Simulation summary

Formula  Space group  Case  Theory  Result  measured
CePtSi  #109  4.5 GPa  r²SCAN+rVV10  calculated band gap 0.00 eV  CePtSi (I41md) at ambient pressure: band gap = 0 eV (a metal, no gap)
BaCdZn$_{2}$  #160  -  r²SCAN  E$_{f}$ -0.21 eV atom⁻¹  -
C28H16S2  P21/c  at 6 GPa  HISS  calculated band gap 2.17 eV  -
V$_{4}$N$_{3}$  #139  with the lattice vectors of Nb$_{4}$N$_{3}$  BLYP  N(E) within ~0.2 eV of E$_{F}$ 1.007 states/eV per atom  -